Calculated properties

SrPdTe (I4$_{1}$md, #109) / HSE06 / theoretical direct gap E$_{g}$,dir: 0.970 eV / m$_{h}$* (harmonic average over directions): 0.402 m_e
CsAu2P (Cmcm), (010) surface, 7.2 Å film / HSE06 / theoretical direct gap E$_{g}$,dir: 1.693 eV
AlGeTe$_{3}$ (P$\bar{3}$1m, #162) / HSE06+D3 / theoretical direct gap E$_{g}$,dir: 1.832 eV / m$_{h}$* (harmonic average over directions): 0.321 m_e
Ag$_{3}$Br$_{2}$Cl$_{2}$(100) (P$\bar{1}$, #2), 7.8 Å thick film / HSE06 / theoretical direct gap E$_{g}$,dir: 0.544 eV
arsenopyrite-type FeAsTe(010), 6.0 Å thick film / HSEsol / theoretical direct gap E$_{g}$,dir: 1.352 eV
TlSbTeO$_{6}$(11$\bar{2}$0) (P312, #149), 5.3 Å thick film / r2SCAN / theoretical direct gap E$_{g}$,dir: 2.792 eV
Cs$_{2}$MgCl$_{4}$(001) (I4/mmm, #139), 8.4 Å thick film / HSE06 / theoretical direct gap E$_{g}$,dir: 5.923 eV
Rb$_{3}$Li$_{2}$I$_{5}$(010) (Immm, #71), 12.2 Å thick film / PBEsol / theoretical direct gap E$_{g}$,dir: 3.336 eV
GaVO$_{4}$(110) (Cmcm, #63), 13.8 Å thick film / HSE06 / theoretical direct gap E$_{g}$,dir: 1.744 eV
Cs$_{2}$PdS$_{2}$(100) (Cmc2$_{1}$, #36), 7.4 Å thick film / HSE12+SOC / theoretical direct gap E$_{g}$,dir: 1.834 eV
Sr$_{2}$HfTe$_{4}$(010) (Pbam, #55), 6.6 Å thick film / HSE06 / theoretical direct gap E$_{g}$,dir: 1.370 eV
SnS (Cmc2$_{1}$, #36), free-standing 2D crystal, layer count 1 / r²SCAN+rVV10 / theoretical direct gap E$_{g}$,dir: 1.928 eV; vs experiment: bulk SnS (orthorhombic layered Pmcn, Pnma): smallest direct gap 1.29 eV (300 K, polarised photoluminescence)
fluorite-type UN$_{2}$(111), 12.1 Å thick film / rSCAN / theoretical direct gap E$_{g}$,dir: 1.089 eV
MgHgS$_{2}$(010) (Pmc2$_{1}$, #26), 14.0 Å thick film / HSEsol / theoretical direct gap E$_{g}$,dir: 2.349 eV
YP$_{5}$ (P2$_{1}$/m, #11) / HSE06 / theoretical direct gap E$_{g}$,dir: 1.366 eV
KLiHgF$_{6}$(11$\bar{2}$0) (P312, #149), 5.4 Å thick film / r²SCAN+SOC / theoretical direct gap E$_{g}$,dir: 0.797 eV